Simulation summary

When CdZnO2 [I-42d] is calculated with DFT (PBEsol), the volume is 13.9 Å³ per atom.
We ran r2SCAN meta-GGA on NbPdSi [Pnma] (-1% biaxial strain in the (001) plane) and found that its volume is 14.9 Å³ per atom.
When Cr2Zn2CoNi [#38] is calculated with DFT (PBEsol), the volume is 11.5 Å³ per atom.
We ran DFT (PBEsol) on Zr4LiC2Bi [#187] and found that its volume is 18.5 Å³ per atom.
When Cd5HgS5Te [P3m1] (at 8 GPa) is calculated with Stillinger-Weber (force field), the volume is 23.5 Å³ per atom.
We ran r2SCAN meta-GGA on La3Rh2InGa2 [#38] and found that its volume is 24.2 Å³ per atom.
We ran r2SCAN meta-GGA on orthorhombic perovskite SrMoO3 [#74] (uniaxial strain ∥ [001]: -0.75%) and found that its volume is 12.5 Å³ per atom.
We ran HSE06 hybrid DFT on Ti3Rh6Fe2Ir [C2/m] (remark: doubtful: the cell isn't fully relaxed) and found that its volume is 13.9 Å³ per atom.
When Ta2O5 [#51] is calculated with r2SCAN meta-GGA, the volume is 12.5 Å³ per atom. When Ta2O5 (Pmmm) is measured, the volume is 12.73 Å³/atom (diffraction).
We ran r2SCAN meta-GGA on Ni2Si [Pnma] (-1.5% biaxial strain in the (100) plane) and found that its volume is 10.6 Å³ per atom. When unstrained Ni2Si (Pnma) is measured, the volume is 10.92 Å³/atom (diffraction).
When Zn2SiO4 [#122] is calculated with DFT (PBEsol), the volume is 11.4 Å³ per atom. In the lab, Zn2SiO4 (R-3) shows a volume of 12.42 Å³/atom (diffraction).
When orthorhombic AgCNS (+2% isotropic strain within the (001) plane) is calculated with DFT (PBEsol), the volume is 20.0 Å³ per atom. Measurements on unstrained AgCNS (Pnnm) find a volume of 20.16 Å³/atom (diffraction).
We ran GFN1-xTB (tight binding) on karrooite (MgTi2O5) and found that its volume is 9.9 Å³ per atom. Experimentally, it has a volume of 11.37 Å³/atom (diffraction).
We ran HSE06 hybrid DFT on MgAg2SiTeSe3 [#8] and found that its volume is 26.7 Å³ per atom.
When Al5N3PAs [Imm2] is calculated with PET-MAD-S 1.6 (machine-learned potential), the volume is 14.1 Å³ per atom.
We ran DFT (PBEsol) on TiVF6 [#139] and found that its volume is 14.5 Å³ per atom.
When CaHfPb2O6 [#99] is calculated with SCAN, the volume is 14.6 Å³ per atom.
We ran DFT (PBEsol) on TaNb4Ru5 [#10] (under an applied pressure of 5 GPa) and found that its volume is 15.2 Å³ per atom.
When chalcopyrite MgGeP2 (+1% isotropic strain within the (001) plane) is calculated with PBEsol+D3, the volume is 21.6 Å³ per atom.
When ZnGa2SiO6 [#187] (under an applied pressure of 4 GPa) is calculated with rev-vdW-DF2, the volume is 10.3 Å³ per atom.
We ran PET-OMat-S (machine-learned potential) on VNb2Si2C5 [#156] and found that its volume is 12.3 Å³ per atom.
We ran PET-OMat-S (machine-learned potential) on NbAg3 [#129] and found that its volume is 17.9 Å³ per atom.
When Rh3IrAl4 [P4/mmm] (at 5 GPa) is calculated with DFT (PBEsol), the volume is 12.9 Å³ per atom.
We ran r2SCAN meta-GGA on SnTi3C2Se2 [#156] and found that its volume is 15.6 Å³ per atom.